Calculated properties

hybrid DFT (HSE06) predicts that cubic BaF2 (Fm-3m) (remark: without LO-TO splitting) has a maximum zone-center phonon frequency (no LO-TO splitting) of 237 cm-1. Experimentally, it has a highest zone-centre phonon of 240.9 cm⁻¹ (fluorite, single crystal, 300 K, Raman spectroscopy).